{"formula": "RbCu3O2", "sg": "P-3m1", "xc": "r2SCAN meta-GGA", "average volume per atom [Å^3/atom]": 19.4}
{"formula": "Al4V3", "sg": "Immm", "xc": "r2SCAN+D3(BJ)-ATM", "average volume per atom [Å^3/atom]": 14.2}
{"formula": "RhCs3F6", "sg": "R-3", "xc": "DFT (PBEsol)", "average volume per atom [Å^3/atom]": 20.8}
{"formula": "anatase (TiO2)", "expt.": "volume = 11.36 Å³/atom (diffraction)", "xc": "DFT-LDA", "average volume per atom [Å^3/atom]": 11.0}
{"formula": "In2ZnRh2La", "sg": "Cccm", "xc": "PET-OMat-S (machine-learned potential)", "average volume per atom [Å^3/atom]": 20.7}
{"formula": "Cu2NiSr", "sg": "R-3m", "xc": "WC", "average volume per atom [Å^3/atom]": 18.6}
{"formula": "AlMo", "sg": "Pmma", "xc": "HSE06 hybrid DFT", "average volume per atom [Å^3/atom]": 15.0}
{"formula": "GaZn", "sg": "R-3m", "xc": "r2SCAN meta-GGA", "average volume per atom [Å^3/atom]": 16.1}